Calculated properties

| Formula | Space group | System | Theory | Result | experiment |
|---|---|---|---|---|---|
| rock-salt zirconium monocarbide | Fm-3m, cubic | - | GGA-PBEsol | crystal density 6.737 g/cm³; average nearest-neighbour interatomic distance 2.334 Å; length of lattice vector a 4.669 Å; Zr-site bond length averaged over the 6 nearest neighbours 2.334 Å | density = 6.63 g/cm³ (298 K), a = 4.69 Å (face-centred cubic) |
| Sn3PO4F3 | R3, rhombohedral | - | LAK | calculated minimum vertical band gap 4.223 eV | band gap = 4.31 eV (powder, 295 K, diffuse reflectance) |
| TiVO3 | R3c, rhombohedral | -2.4% biaxial (11-20) strain at constant perpendicular cell length | PET-OMat-S+D3(BJ) (machine-learned potential) | total energy per atom referenced to zero strain 15.70 meV per atom; average in-plane normal stress (+ tensile, − compressive) -10.55 GPa | - |
| ordered HgS0.25Te0.75 | Pmm2, orthorhombic | - | GGA-PBEsol | length of lattice vector a 4.504 Å; b 9.031 Å; c-axis length 6.321 Å; crystal density 7.861 g/cm³; average nearest-neighbour interatomic distance 2.690 Å | - |